[the study of adsorption in HSE06+D4 (starting from r²SCAN+rVV10's structures)] (0001)-oriented AlGeTe₃ surface in No. 162: adsorption energy E_ads of CO calculated using HSE06 with the D4 dispersion correction = -0.09 eV
[the study of doping limits (r²SCAN+rVV10, against HSE06's band edges)] CdGaSbTe in No. 31: n-type Fermi-level limit below EC = -0.01 eV
[r²SCAN] Nb₁₂Al₃C₈ in No. 193: theoretical density = 6.94 g/cm3, formation energy with respect to competing phases = -16 meV/atom, cohesive energy = 7.14 eV/atom, density of states at the Fermi energy = 0.26 per eV per atom
[r²SCAN+rVV10] Y5BTe4 in I4/m: formation energy = -1.38 eV/atom
[r²SCAN] (110)-oriented Au₂S surface in No. 224: surface energy σ = 0.47 J/m^2
[r²SCANh] Mg₂Si in No. 225: formation energy = -0.21 eV/atom; vs experiment: formation enthalpy -67 kJ/mol
[r²SCAN] Hf₂Zr₈MnBi₅ in No. 97: formation energy = -0.38 eV/atom
[PBEsol] full-Heusler Fe₂VAl: calculated band-gap energy = 0.00 eV
[r²SCAN+rVV10] K2Li2SnTe4 in Ibam: net spin moment = 0.00 μB per atom
[DD-r²SCANH with spin-orbit coupling] SrSn₃Se₄ in No. 6: bandgap difference (lowest direct − fundamental, DD-r2SCANH) = 0.04 eV
[r²SCAN+rVV10] KHf₄S₈ in No. 166, Va_{S}⁰: net moment change per monovacancy (ΔM_vac) = 0.00 Bohr magnetons
[r²SCAN] Zr₃C₂N in No. 164, Sᵢ (remark: with the framework broken): S binding energy (one added atom) = -3.36 eV
[r²SCAN] ScAl₃C₃ in No. 194: bulk modulus K = 177 GPa
[r²SCAN] Li₉Ag₄ in No. 42: shear modulus = 15 GPa, E-modulus = 38 GPa
[band alignment (HSE06, as a correction to r²SCAN)] (01-12)-oriented 3R-AgScO₂ surface: ΔEc relative to GaN (HSE06) = 0.58 eV, HSE06 VBO for holes coming from GaN = -0.24 eV, lower of the electron and hole barriers from GaN (HSE06, most stable facet) = -0.24 eV
[r²SCAN+rVV10] Mg₂CdTe₃ in No. 9: hydrogenic donor binding energy = 39.2 meV, effective Bohr radius of a hydrogenic donor = 22.6 Å, static permittivity εs in the screened Coulomb potential of a point charge = 8.1
[r²SCAN, against HSE06's band edges] ordered Mg₀.₇₅Cd₀.₂₅S in No. 215, Mn_{Mg}: donor ionization energy ΔED from the conduction band edge = 3.15 eV, ionization energy of the deepest defect level, measured from the nearer band edge = 0.62 eV
[r²SCAN+rVV10] Ba3Ca4Au4 in Immm: shear modulus = 10 GPa, E-modulus = 28 GPa
[the study of adsorption in HSE06 (starting from r²SCAN+rVV10's structures)] (110)-oriented In₂Se₂S surface in No. 109: CO adsorption energy (HSE06) = -0.17 eV
[RPBE] Pd2Au3In3 in P-62m, (10-11) surface: surface energy σ = 0.55 J/m^2
[r²SCAN] Ca2Al3Sn in R-3m: net spin moment = 0.00 μB per atom
[r²SCAN] τ-MnAl in No. 123: mean E_vac for a set of vacancies = 1.84 eV
[r²SCAN] CaMg₃ in No. 225: mean E_vac for a set of vacancies = 0.40 eV
[r²SCAN] BaPbO₂ in No. 15: net spin moment = 0.00 μB per atom
[r²SCAN+rVV10] Cu₂GaTe₃ in No. 9: bulk modulus K = 60 GPa
[r²SCAN] LiMgSn in No. 216: formation energy = -0.21 eV/atom
[r²SCAN] Fe₂Co₃Ge in No. 65: shear modulus = 105 GPa, E-modulus = 267 GPa
[r²SCAN] Ba₂HfO₄ in No. 139: electron effective mass = 0.56 m_0
[r²SCAN+rVV10] C₂N₂SeS₂ in No. 62: formation energy = 0.42 eV/atom
[r²SCAN] La₃AlSn₃ in No. 63 (remark: the magnetic order is undecided): net spin moment = 0.08 μB per atom
[r²SCAN] Na₂Sn₄O₉ in No. 165: net spin moment = 0.00 μB per atom
[r²SCAN] NaIn in Fd-3m: formation energy = -0.25 eV/atom